## BaO2 (barium dioxide) (Immm)
DFT-PBEsol results
static relative permittivity: 12
measured: BaO2 (C11, I4/mmm): static permittivity 10.7 (at 2 MHz)

## Mg4RhCu (I422)
DFT-PBEsol results
volume: 18 Å³/atom

## V3GaO8 (Cm), -3.6% uniaxial strain along [010]
mBEEF results
largest single-site spin moment (m_max): 1.469 μB

## CaAuAg (Imm2)
HSE03 results
calculated band gap E_g: 0.0 eV

## Y2InCu3 (P4mm)
DFT-r2SCAN results
volumetric mass density: 6.942 g/cm³
mean nearest-neighbor separation: 2.746 Å
unit-cell parameter a: 3.337 Å
cell parameter along the c axis: 10.38 Å
avg. NN distance at the In site (14 neighbors): 3.250 Å

## MgBeZn4Se2Te4 (Cm)
DFT-PBEsol results
aggregate compressional wave velocity V_P: 4.026 km s⁻¹
isotropic aggregate V_S: 2.155 km s⁻¹
elastic-constant Debye temperature T_D: 243.2 K

## YZnP (P-6m2)
DFT-PBEsol results
C33: 134.5 GPa
C44: 77.99 GPa
direction-averaged ω_p: 2.051 eV
ab-plane unscreened plasma frequency: 2.054 eV
Drude plasma energy ħω_p along the c axis: 2.046 eV
ρ × λ (directional average): 65.26 10⁻¹⁶ Ω m²

## Cd3Zn2Se4Te (Cm), pressurized to 4 GPa
DFT-HSE06 results
calculated direct gap E_g,dir: 1.712 eV

## Hg2PtCu3 (P-3m1)
DFT-HSE06 results
enthalpy of formation: -0.1 eV atom⁻¹

## SrTiF5 (C2/c)
PET-OMat-S (machine-learned potential) results
volume: 17 Å³/atom

## CuInO2 (R-3m), on the lattice of CuTlO2
BEEF-vdW results
remark: without LO-TO splitting
maximum zone-center phonon frequency (no LO-TO splitting): 521 cm-1
measured: unstrained CuInO2 (3-layer polytype, R-3m): highest zone-centre phonon 678 cm⁻¹ (powder, Raman)

## Mg2Sn2Se3Te (Cm)
MS0 results
hole effective mass (harmonic mean over directions): 0.223 m0

## GaAl3SbAs3 (R3m)
DFT-PBEsol results
remark: without LO-TO splitting
maximum zone-center phonon frequency (no LO-TO splitting): 361 cm-1

## Be2SSe (I-42d)
DFT (LDA) results
volume: 15 Å³/atom

## Ca3Se2Te (P-3m1)
DFT (LDA) results
volume: 26 Å³/atom

## IrPtGe (F-43m)
DFT-r2SCAN results
volume: 16 Å³/atom

## LaNiGe (P-6m2)
HISS+SOC results
calculated band gap E_g: 0.0 eV

## AgCu2I4 (P-42m)
PET-MAD-S 1.6 (machine-learned potential) results
volume: 32 Å³/atom

## tungstenite (tungsten(IV) sulfide) (P6_3/mmc)
r2SCAN+D3(BJ) results
unit-cell parameter a: 3.169 Å
cell parameter along the c axis: 12.40 Å
volumetric mass density: 7.640 g/cm³
mean nearest-neighbor separation: 2.405 Å
shortest S–neighbor distance in the first coordination shell: 2.405 Å
longest S–X distance (X = first-shell neighbor): 2.405 Å
measured: a = 3.154 Å (2H), density 7.6 g/cm³ (hexagonal, 298 K)

## InAlGa2Sb3As (Pm)
PET-OMat-S (machine-learned potential) results
remark: without LO-TO splitting
maximum zone-center phonon frequency (no LO-TO splitting): 302 cm-1

## ZrCoZn (Cmcm), uniaxial strain ε = -0.8% along [001]
DFT-r2SCAN results
unit-cell parameter a: 4.013 Å
b: 8.962 Å
cell parameter along the c axis: 5.044 Å
volumetric mass density: 7.892 g/cm³
mean nearest-neighbor separation: 2.571 Å
shortest Zr–neighbor distance in the first coordination shell: 2.670 Å

## Y6C2NO3 (C2/m)
DFT (LDA) results
volume: 14 Å³/atom

## TiTa2NbC4 (P4/mmm)
mBEEF results
remark: doubtful
average DOS within approximately ±0.2 eV of the Fermi level: 0.327 states/eV per atom

## Mn3Pb (Pm-3m)
MS-PBEl results
remark: not the ground state
net spin moment: 2.9 μB per atom

## TaNb2N (C2/m)
DFT-r2SCAN results
avg. NN distance at the Nb site (2 neighbors): 2.120 Å

## Al6N2P2SbAs (P1)
MS-B86bl results
remark: doubtful: it includes the strain energy of another functional's geometry
Al3NPSb–Al3NPAs mixing energy (Cm endmembers as reference): 11.08 meV/atom

## InAg6Al (P-6m2)
DFT-PBEsol results
wavenumber of the lowest-lying optical phonon at the Brillouin zone centre (negative if imaginary): 55.74 cm-1
phonon resistivity ρ_ph perpendicular to c at T = 300 K: 7.013 μΩ cm
phonon-limited electrical resistivity ρ_c at 300 K: 5.240 μΩ cm
λ_ep: 0.329
electronic mean free path at T = 300 K: 16.18 nm

## PtSBr2 (P2_1/m), (100) biaxial strain, ε = +1%
r2SCAN+rVV10 results
wavenumber of the lowest-lying optical phonon at the Brillouin zone centre (negative if imaginary): 36.89 cm-1

## CaO4Br2 (Ccce)
PBEsol+D3(BJ) results
remark: doubtful: it relaxed to a cell whose proportions differ from the given one's by over 8%
effective mass of electrons: 0.54 m0

## theta-aluminum(III) oxide, (001) biaxial strain, ε = -1%
DFT-r2SCAN results
E_strain: 2.541 meV/atom
average of the two in-plane principal stresses (tension taken as positive): -4.330 GPa

## SrMoF6 (P312)
DFT-HSE06 results
unit-cell parameter a: 5.468 Å
cell parameter along the c axis: 5.329 Å
volumetric mass density: 3.580 g/cm³
mean nearest-neighbor separation: 2.014 Å
shortest Sr–neighbor distance in the first coordination shell: 2.439 Å
longest Sr–X distance (X = first-shell neighbor): 2.439 Å

## Ti2PtSSe5 (P3m1), pressurized to 4 GPa
rVV10 results
wavenumber of the lowest-lying optical phonon at the Brillouin zone centre (negative if imaginary): 36.50 cm-1